## BaPbS2 (space group R-3m, rhombohedral)
PBEsol results
lowest zone-centre optic mode frequency (negative when imaginary): 45.30 1/cm

## OsSbS (space group P21/c, monoclinic)
HSE06 results
calculated Eg: 1.93 eV
measured: band gap 1.2 eV (powder, 300 K, handbook value)

## TiMoN (space group I41md)
PET-MAD-S 1.6 (machine-learned potential) results
ΔEf: -0.97 eV per atom

## Hf2ZrW3N6 (space group P3)
r2SCAN results
ρ_calc: 12.92 g cm⁻³
average distance from each atom to its closest neighbor: 2.093 Å
unit-cell parameter a: 5.246 Å
cell length c: 5.843 Å
average distance from Hf to its 3 nearest neighbors: 2.152 Å
average distance from Zr to its 3 nearest neighbors: 2.225 Å

## α-gallium oxide (space group R-3c, rhombohedral), (0001) face, t_film = 9.0 Å
PBE results
remark: doubtful: it includes the strain energy of another functional's geometry
γ_surf: 1.30 J m-2

## Mg4Zn3O7 (space group C2/m, monoclinic)
HSE06@PBE results
calculated Eg: 4.13 eV

## MgLaGa (space group P31m)
r2SCAN results
unit-cell parameter a: 7.592 Å
cell length c: 4.620 Å

## Ga3As2Sb (space group I-4m2, tetragonal), In_Ga center (next to 4 As), sublattice concentration 1/15
B3LYP results
calculated largest energy gap near the Fermi level: 0.831 eV
calculated energy gap between occupied and unoccupied states: 0.831 eV

## LaYTaNbO8 (space group C2, monoclinic)
PBEsol results
average electron effective mass: 2.21 m_0

## cadmium telluride (space group Imm2, orthorhombic), +1% biaxial strain in the (110) plane
PBE results
calculated largest energy gap near the Fermi level: 0.588 eV
calculated energy gap between occupied and unoccupied states: 0.588 eV
measured: unstrained CdTe (cubic, F-43m): band gap 1.45 eV

## Zr2W3Ti3Si8 (space group Pmm2, orthorhombic)
WC results
remark: doubtful: it includes the strain energy of another functional's geometry
ΔEf: -0.37 eV per atom

## hcp zinc, (0001) face, t_film = 9.9 Å
PBE+D3(BJ) results
γ_surf: 0.75 J m-2
measured: surface energy 0.4 J/m² (single crystal, (0001) face, 298 K, approximate value, cleavage)

## mohite (dicopper tin trisulfide), (010) face, t_film = 11.4 Å
HSE06 results
calculated direct gap Eg,dir: 0.967 eV

## B2 CoTi (space group Pm-3m), (110) surface, 8.4 Å film
r2SCAN results
remark: doubtful
electron work function: 4.13 eV

## VTaTe4 (space group P2/m, monoclinic)
PBE+D3(BJ) results
total magnetic moment per atom: 0.23 Bohr magnetons per atom

## Pt2STe (space group R3m, rhombohedral), two-dimensional structure, 1L
PBE+D3(BJ) results
average distance from each atom to its closest neighbor: 2.464 Å
distance between the outermost atomic planes: 3.959 Å
unit-cell parameter a: 3.742 Å

## titanium (space group P6/mmm, hexagonal)
PBEsol results
mean atomic volume: 16.4 A^3/atom
measured: Ti (P63/mmc): volume 17.64 Å³/atom (diffraction)

## tin dioxide (space group P3221, trigonal), (0001) face, t_film = 6.4 Å
PBEsol results
remark: doubtful: it includes the strain energy of another functional's geometry
γ_surf: 0.59 J m-2

## FeSi-type cobalt monosilicide
PET-OMat-S (machine-learned potential) results
mean atomic volume: 10.9 A^3/atom

## NbMoS4 (space group Cm, monoclinic), Ta_Nb center, x_Ta = 25%
PBEsol results
remark: doubtful
DOS within ~0.4 eV of EF: 0.425 states/eV per atom

## SnGeSe2 (space group P21/m, monoclinic), two-dimensional structure, 1L
rev-vdW-DF2 results
average distance from each atom to its closest neighbor: 2.622 Å
distance between the outermost atomic planes: 2.699 Å
unit-cell parameter a: 4.090 Å
unit cell dimension b: 4.387 Å

## Ta2O5 (space group Pmmn), (010) surface, 6.5 Å film
PBEsol results
ionization energy: 5.65 eV

## ScTaInC (space group P-6m2, hexagonal)
PBE results
DOS within ~0.4 eV of EF: 0.356 states/eV per atom

## NbWAl6 (space group Cmmm, orthorhombic)
LAK results
DOS within ~0.4 eV of EF: 0.301 states/eV per atom